crystal; space group; measured; theory; result
FeCu; P4/mmm; Fe0.5Cu0.5 (alloy, Fm-3m): ordered moment 2.35 μB (for Fe, low-temperature saturation magnetization); DFT (PBEsol); "elastic constant C12 53.83 GPa; elastic constant C13 158.9 GPa; elastic constant C33 239.4 GPa; elastic constant C44 109.3 GPa; largest spin moment on one atom 2.438 μB; Poisson's ratio (Hill average) 0.338"
PdFe; P63/mmc; PdFe (CuAuI type, P4/mmm): ordered moment 2.85 μB (for Fe); DFT (PBEsol); "elastic constant C12 158.3 GPa; elastic constant C13 125.1 GPa; elastic constant C33 347.9 GPa; elastic constant C44 64.74 GPa; largest spin moment on one atom 2.857 μB; Poisson's ratio (Hill average) 0.335"
CoAgAl; P3m1; -; DFT (PBE); "elastic constant C12 102.0 GPa; elastic constant C13 66.76 GPa; elastic constant C33 199.6 GPa; elastic constant C44 33.98 GPa; largest spin moment on one atom 1.169 μB; Poisson's ratio (Hill average) 0.351"
HgPt2Fe; P4/mmm; -; DFT (PBE); "elastic constant C12 101.6 GPa; elastic constant C13 133.9 GPa; elastic constant C33 200.6 GPa; elastic constant C44 34.94 GPa; largest spin moment on one atom 3.102 μB; Poisson's ratio (Hill average) 0.379"
W3Fe; Fm-3m; -; DFT (PBEsol); "elastic constant C12 226.6 GPa; elastic constant C44 139.9 GPa; largest spin moment on one atom 1.846 μB; Poisson's ratio (Hill average) 0.319; longitudinal speed of sound in a polycrystal 5.085 km/s; transverse speed of sound in a polycrystal 2.620 km/s"
Cu2Co; I4/mmm; -; DFT (PBEsol); "elastic constant C12 101.0 GPa; elastic constant C13 154.3 GPa; elastic constant C33 238.6 GPa; elastic constant C44 107.1 GPa; largest spin moment on one atom 1.608 μB; Poisson's ratio (Hill average) 0.342"
NiCoFe2; P4/mmm; -; DFT-LDA; "elastic constant C12 31.93 GPa; elastic constant C13 182.6 GPa; elastic constant C33 377.5 GPa; elastic constant C44 168.2 GPa; largest spin moment on one atom 1.735 μB; Poisson's ratio (Hill average) 0.269"